zirconium tin selenide (Zr₂Sn₃Se₁₀) (C2/m), +0.8% [010] uniaxial strain
functional: r²SCAN+D3(BJ)
calculated bandgap energy: 0.6 eV

SrGe₂Te₃ (P3̄m1)
functional: PET-OMat-S (machine-learned potential)
Hill-averaged shear modulus G_H: 26.34 GPa
E_Hill: 65.61 GPa
second-order elastic constant C11: 74.95 GPa
second-order elastic constant C12: 18.70 GPa
second-order elastic constant C13: 32.79 GPa
second-order elastic constant C33: 69.18 GPa

tin copper zinc oxide (SnCu₂Zn₃O₆) (P31m)
functional: MACE-MPA-0 (machine-learned potential)
formation energy: -1.2 eV/atom

manganese aluminum titanium oxide (MnAl₂TiO₆) (R3)
functional: HISS
remark: not the ground state
calculated bandgap energy: 4.3 eV

GeS2 (P42/nmc), at 1 GPa
functional: DFT (r2SCAN)
calculated bandgap energy: 1.6 eV
expt.: GeS2 (amorphous) at ambient pressure: optical gap = 3.07 eV (298 K, Tauc gap)

Ru₄Co₂PdNi intermetallic (Amm2), lattice fixed to that of Fe₄Co₂PdNi
functional: DFT (r2SCAN)
remark: doubtful: it relaxed to a cell whose proportions differ from the given one's by over 8%
average DOS within approximately ±0.2 eV of the Fermi level: 1.009 states/eV per atom
degree of spin polarisation around E_F: 5.34 %
largest atomic spin magnetic moment: 1.720 Bohr magnetons

Ti₃Ag intermetallic (Pm3̄m)
functional: EAM (force field)
cell volume per atom: 18 Å^3/atom
expt.: Ti3Ag (P4/mmm): volume = 17.31 Å³/atom (diffraction)

V₂MoGe₂Si₄ (C2), pressure: 6 GPa
functional: DFT (LDA)
average DOS within approximately ±0.2 eV of the Fermi level: 0.488 states/eV per atom